Computed values

Crystal & Symmetry & System & Theory & Remark & Result & expt. \\
\hline
CsLi$_{11}$Nb$_{12}$O$_{24}$ & P$\bar{3}$, #147 & - & DFT-r2SCAN & - & cell volume per atom 10.6 Å^3/atom & - \\
AgAlF$_8$ & C2/m, #12 & treated as non-magnetic & r2SCAN+rVV10 & - & ρ 3.67 g/cm3; atomization energy per atom 3.39 eV atom⁻¹ & - \\
NaNi$_{30}$Zn$_{20}$InGe$_4$ (001) surface & C2/m, #12 & - & RPBE & on the NaNi4Zn2In side of (001), C next to Ni, O to Na, Ni and Zn & RPBE energy barrier for dissociative chemisorption of CO$_2$(g) 0.62 eV; DFT-RPBE CO$_2$ dissociation barrier relative to the adsorbed molecule 0.73 eV; CO$_2$ dissociation TS energy (RPBE) 0.62 eV & - \\
Zn4Sb2Te3 & I41/amd & - & DFT-HSE06 & - & calculated electronic band gap 0.29 eV & - \\
ordered Mg$_{0.625}$Hg$_{0.375}$ & P6$_3$/mcm, #193 & - & DFT-r2SCAN & - & cell volume per atom 21.5 Å^3/atom & volume = 21.90 Å³/atom (diffraction) \\
Sc$_2$WO$_6$ & P2/c, #13 & - & r2SCAN+U & - & shear elastic modulus 78 GPa; Young's modulus E 205 GPa & - \\
In$_8$SeS$_5$Cl$_6$ & Cm, #8 & - & r2SCAN+rVV10 & - & ρ 4.39 g/cm3; formation energy with respect to competing phases 84 meV per atom; atomization energy per atom 3.28 eV atom⁻¹ & - \\
LiCu$_4$Mg$_9$BeAl$_5$Te$_{20}$ & I$\bar{4}$, #82 & - & r2SCAN+rVV10 & - & shear elastic modulus 18 GPa; Young's modulus E 48 GPa & - \\
Cs$_2$La$_2$ThTi$_2$O$_{10}$ & I4/mmm, #139 & - & DFT-r2SCAN & - & ρ 6.22 g/cm3; formation energy with respect to competing phases 52 meV per atom; atomization energy per atom 6.46 eV atom⁻¹ & - \\
Si$_9$O$_{17}$ & P3$_1$, #144 & - & r2SCAN, without spin-orbit coupling, over all directions & - & conduction-band effective mass 2.81 m₀ & - \\
VZn & Cmme & - & DFT-r2SCAN & - & ρ 7.16 g/cm3; formation energy with respect to competing phases 22 meV per atom; atomization energy per atom 3.14 eV atom⁻¹; density of states at the Fermi level 0.49 per eV per atom & - \\
PbCu$_7$W$_8$O$_{32}$ & C2, #5 & - & r2SCAN+U & - & bulk modulus B 131 GPa & - \\
CaCoSc$_2$SbI$_4$ & R3m, #160 & compare: mixture & PBEsol against the same mixture relaxed again & - & formation energy with respect to competing phases (PBEsol) -19 meV per atom & - \\
Sc2NCl2 & R-3m & - & r2SCAN+rVV10 & - & E$_f$ -2.22 eV atom⁻¹ & - \\
TbCuS$_2$ (011) surface & P2$_1$/c, #14 & - & r2SCAN+rVV10 & - & surface energy per unit area 0.84 J/m² & - \\
RbLaRu4As4 & P4/mmm & - & DFT-r2SCAN & - & magnetization M 0.00 μ_B/atom & - \\
Gd$_2$LuMg$_2$Si$_3$O$_{11}$N & I$\bar{4}$, #82 & - & DFT-r2SCAN & the magnetic order is undecided & largest local moment 6.85 μB; magnetization 0.00 T; lowest energy among non-FM spin configurations, referenced to FM 0.0 meV per magnetic atom & - \\
Ba$_4$CaPt$_2$In & I4/mcm, #140 & - & DFT-r2SCAN & - & ρ 6.16 g/cm3; formation energy with respect to competing phases 38 meV per atom; atomization energy per atom 3.67 eV atom⁻¹; density of states at the Fermi level 0.59 per eV per atom & - \\
Sr$_3$In$_2$Ge$_3$O$_{12}$ garnet & - & - & r2SCAN+rVV10 & - & calculated electronic band gap 3.39 eV & - \\
GaSi$_2$P$_3$ & P4/m, #83 & - & a learned potential, on slabs that it relaxed and DFT didn't & - & average surface energy of the equilibrium crystal shape from slabs relaxed with a machine-learned potential rather than DFT 0.71 J/m²; percentage area of the dominant form in the equilibrium habit, from slabs optimised with a machine-learned interatomic potential and not DFT 66 %; flatness of the equilibrium crystal shape from slabs relaxed with a machine-learning potential rather than DFT 1; equilibrium crystal shape (ECS) elongation from MLFF-relaxed slabs without DFT relaxation 1.62; Wulff shape sphericity (MLIP-relaxed slabs, no DFT relaxation) 0.86 & - \\
Rb$_2$CaSnO$_4$ & Pbcn, #60 & - & DFT-HSE06 & - & calculated minimum direct band gap 4.18 eV & - \\
Mn$_3$Al$_4$Si$_3$ & P4/nmm, #129 & - & DFT-r2SCAN & - & mean surface energy of the equilibrium morphology 1.61 J/m²; fraction of the Wulff shape covered by the predominant {hkl} family 43 %; Wulff shape flatness 1.88; Wulff shape elongation 1; ECS sphericity 0.84; formation energy ΔE$_f$ for a 5 nm crystallite -0.060 eV atom⁻¹ & - \\
FeAs$_2$O$_4$ & P4$_2$/mbc, #135 & - & r2SCAN+U+rVV10 & - & magnetization M 0.00 μ_B/atom & - \\
Be$_2$TiO$_4$ & R$\bar{3}$, #148 & - & DFT-r2SCAN & - & self-trapping energy of the electron polaron 0.89 eV; separation between the self-trapped electron level and the bottom of the conduction band 1.96 eV; depth of the self-trapped electron level on Ti 1.96 eV & - \\